Simulation summary

crystal  space group  system  theory  remark  result  experimental value
YPbPSe  P4/mmm  keeping the YPbPS lattice  DFT-PBE  -  shear modulus (Hill average) 42.22 GPa; Young's modulus (Hill average) 108.3 GPa; elastic constant C11 147.3 GPa; elastic constant C12 86.09 GPa; elastic constant C13 22.31 GPa; elastic constant C33 190.4 GPa  -
ordered PbZr0.5Ti0.5O3  Pmm2  starting from the Pm structure  PBE+U  doubtful: it includes the strain energy of another functional's geometry  energy relative to the Pmm2 structure 0.02 meV/atom  -
ZrSnSe4  -  free-standing 2D crystal  DFT-PBE  -  work function 5.79 eV  -
Tc2Al  I4/mmm  -0.75% uniaxial deformation along [001]  RPBE  -  density of states within about 0.2 eV of the Fermi level 0.545 states/eV per atom; mean Fermi velocity 4.354 10⁵ m/s  -
ordered Hf0.5Ti0.5GeSi  F222  -  rev-vdW-DF2  -  volume 16.1 Å³/atom  -
P-gold(I) bromide  -  ε_biax = +1.6% in the (001) plane  PBE+D3(BJ)  -  strain normal to the (001) plane -2.081 %  -
ordered GaTe0.25Se0.75  P-3m1  shear strain of +4.5% between the [11-20] and [0001] directions  rev-vdW-DF2  -  energy relative to the unstrained cell 1.257 meV/atom; shear stress 0.305 GPa  -
TaAl12  Im-3  -  SevenNet-0 (machine-learned potential)  -  energy of formation -0.11 eV/atom  -
ordered Ba0.5Sr0.5NbO3  Fm-3m  ε_biax = +1% in the (001) plane  DFT (LDA)  -  volume 13.1 Å³/atom  -
MgZn2S3  Pmm2  -  DFT-PBE  -  volume 21.1 Å³/atom  -
Ga3Al3As2PSb3  P31c  -  DFT (LDA)  doubtful: it includes the strain energy of another functional's geometry  energy relative to the P31m order with 67% unlike pairs 0.839 meV/atom  -
scandium tantalate  P21  -  DFT-PBE  -  volume 11.0 Å³/atom  -
ordered Ge0.25Sn0.75O2  P-4m2  -  rigid-ion Morse (force field)  -  shear modulus (Hill average) 69.50 GPa; Young's modulus (Hill average) 184.9 GPa; Poisson's ratio (Hill average) 0.330; longitudinal speed of sound in a polycrystal 6.669 km/s; transverse speed of sound in a polycrystal 3.357 km/s; elastic Debye temperature 483.0 K  -
B5N2P3  Imm2  ε_biax = +3% in the (010) plane  GFN1-xTB (tight binding)  -  energy relative to the unstrained cell 25.68 meV/atom; mean in-plane stress, positive in tension 13.78 GPa  -
ordered Ge0.5Si2.5N4  I-4  ε_biax = +1.5% in the (100) plane  DFT-PBE  -  energy relative to the unstrained cell 4.802 meV/atom; mean in-plane stress, positive in tension 5.235 GPa  -
LiMo3S6  P-3m1  -  LAK  doubtful: it includes the strain energy of another functional's geometry  energy of formation -0.71 eV/atom  -
magnesium titanate  C2/m  ε_biax = +1% in the (001) plane  DFT (r2SCAN)  -  lattice constant a 11.27 Å; lattice constant b 2.979 Å; lattice constant c 6.518 Å; density 3.781 g/cm³; mean distance to the nearest neighbour 1.901 Å; shortest distance from O to its first shell of neighbours 1.761 Å  unstrained MgTiO3 (geikielite, rhombohedral, R-3): density 3.896 g/cm³ (X-ray)
YNi4B  P6/mmm  +3% uniaxial strain along [11-20]  PET-OMAD-S (machine-learned potential)  -  energy relative to the unstrained cell 6.536 meV/atom; uniaxial stress, positive in tension 5.545 GPa  -
YGaN2  R-3m  -  PET-OMat-S (machine-learned potential)  -  energy of formation -0.82 eV/atom  -
Ag3Sn  Pm-3m  -  optB88-vdW  doubtful: it includes the strain energy of another functional's geometry  energy of formation 0.02 eV/atom  Ag3Sn (Pmmn): formation enthalpy -18.76 kJ/mol (298.15 K, solid-state EMF at 327-427 K)
Si6Ge3CSn2  Cm  ε_biax = -2.25% in the (001) plane  DFT (r2SCAN)  -  calculated band gap 0.00 eV  -
ReCoCuPb  F-43m  -  DFT (r2SCAN)  -  density of states within about 0.2 eV of the Fermi level 0.408 states/eV per atom; mean Fermi velocity 4.276 10⁵ m/s; spin polarisation near the Fermi level 68.50 %; largest spin moment on one atom 1.536 μB  -
CdHgBeTe3  P3m1  +1.5% uniaxial deformation along [1-100]  RPBE  -  mean electron mass 0.07 m_e  -
CaFe2Mn2O8  C2/m  -  PBE+U  -  energy of formation -1.97 eV/atom  -
Sn2SeTe  P4/mmm  +2.25% biaxial strain in the (100) plane, other dimensions held  DFT-PBEsol  -  energy relative to the unstrained cell 10.36 meV/atom; mean in-plane stress, positive in tension 2.443 GPa  -
FeB-type hafnium monosilicide  -  -  DFT-PBEsol  -  volume 16.7 Å³/atom  volume 16.97 Å³/atom (diffraction)
ordered Mg0.2Cd0.8O  Cm  -1% uniaxial deformation along [010]  HSE03  -  calculated band gap 1.27 eV  -
WNb2VO8  Pm  -3% uniaxial deformation along [100]  PET-OMat-S (machine-learned potential)  doubtful: it relaxed to a cell whose proportions differ from the given one's by over 8%  energy relative to the unstrained cell 3.832 meV/atom; uniaxial stress, positive in tension -3.315 GPa  -
Ba2SnTiO6  Fm-3m  -  rigid-ion Morse (force field)  -  lowest optical phonon at the zone centre (negative if imaginary) 125.4 cm⁻¹  -
molybdenum diselenide  -  free-standing 2D crystal, strained -1% along both in-plane axes  r²SCAN+rVV10  -  ionization energy 5.49 eV  -
ordered W0.375Mo0.625  Cmm2  +2.4% uniaxial deformation along [100]  DFT (r2SCAN)  -  lattice constant a 3.236 Å; lattice constant b 4.449 Å; lattice constant c 17.76 Å; density 13.40 g/cm³; mean distance to the nearest neighbour 2.745 Å; shortest distance from W to its first shell of neighbours 2.747 Å  -
GeO2  Pccn  -  DFT-PBEsol  -  volume 16.4 Å³/atom  GeO2 (P42/mnm): volume 9.22 Å³/atom (diffraction)